| formula | space group | case | theory | result | expt. |
|---|---|---|---|---|---|
| barium germanide (BaGe) | Cmcm, No. 63 | +2% axial strain in the [001] direction | DFT-PBEsol | unit cell dimension a 4.987 Å; cell parameter along the b axis 11.96 Å; c-axis length 4.333 Å; ρ_calc 5.396 g/cc; average nearest-neighbor distance 3.036 Å; minimum distance from Ge to its nearest neighbors 2.650 Å | BaGe (Cmcm): a = 5.062, b = 11.954, c = 4.301 Å (X-ray diffraction, on the paper's own axes) |
| palladium nickel germanide (PdNiGe2) | Pmn21, No. 31 | +1.2% axial strain in the [010] direction | DFT-PBEsol | unit cell dimension a 3.495 Å; cell parameter along the b axis 5.603 Å; c-axis length 5.961 Å; ρ_calc 8.831 g/cc; average nearest-neighbor distance 2.407 Å; minimum distance from Ge to its nearest neighbors 2.402 Å | - |
| intermetallic Ba2Ni2Al | Fdd2, No. 43 | - | DFT-PBE | unit cell dimension a 10.54 Å; cell parameter along the b axis 15.37 Å; c-axis length 6.167 Å | - |
| orthorhombic tridymite (SiO2) | C2221, No. 20 | +2% axial strain in the [001] direction | DFT-PBE | unit cell dimension a 5.088 Å; cell parameter along the b axis 8.846 Å; c-axis length 8.564 Å; ρ_calc 2.071 g/cc; average nearest-neighbor distance 1.620 Å; minimum distance from Si to its nearest neighbors 1.616 Å | SiO2 (C2221): a = 5.034, b = 8.755, c = 8.212 Å (diffraction, on the paper's own axes); unstrained SiO2 (α-tridymite, C2221): density = 2.26 g/cm³ (natural mineral) |
| RuFe3Si4 | R3 | +1% biaxial strain in the (0001) plane | DFT-PBEsol | unit cell dimension a 6.401 Å; c-axis length 7.739 Å; ρ_calc 6.912 g/cc; average nearest-neighbor distance 2.288 Å; minimum distance from Si to its nearest neighbors 2.278 Å; longest Si–neighbour distance in the first coordination sphere 2.879 Å | - |
| Zn4SeTe3 | R3m, No. 160 | +1.5% axial strain in the [0001] direction | DFT-PBE | unit cell dimension a 4.284 Å; c-axis length 42.66 Å; ρ_calc 5.313 g/cc; average nearest-neighbor distance 2.608 Å; minimum distance from Zn to its nearest neighbors 2.505 Å; longest Zn–neighbour distance in the first coordination sphere 2.699 Å | - |
| In2B3N3Sb2 | Cm | at 5 GPa | DFT-PBE | unit cell dimension a 10.52 Å; cell parameter along the b axis 3.508 Å; c-axis length 8.740 Å; ρ_calc 5.668 g/cc; average nearest-neighbor distance 1.740 Å; mean first-shell distance ⟨R⟩ for the Sb site 2.385 Å | - |
| manganese sulfide (MnS2) | Fd-3m, No. 227 | +0.75% axial strain in the [111] direction | DFT-PBEsol | unit cell dimension a 9.367 Å; ρ_calc 3.849 g/cc; average nearest-neighbor distance 2.304 Å; minimum distance from Mn to its nearest neighbors 2.302 Å; longest Mn–neighbour distance in the first coordination sphere 2.306 Å; mean lateral strain ε_lat -0.262 % | unstrained MnS2 (hauerite, Pa-3): density = 3.46 g/cm³ (specific gravity) |